PdNi2 (10-10) surface [P-3m1, #164], 11.4 Å thick | r²SCAN | electronic DOS in a window of about ±0.2 eV centered on the Fermi energy: 0.954 states/eV per atom | spin polarisation of the electronic states near the Fermi level: -68.06 % | highest spin magnetic moment among all atomic sites: 0.932 μB
MgGeN2 [P3m1], (11-20) surface, 6.4 Å film | PBEsol+D3 | theoretical minimum vertical band gap: 1.040 eV [measured: MgGeN2 (Pna21): band gap = 4.28 eV (film, optical transmittance)]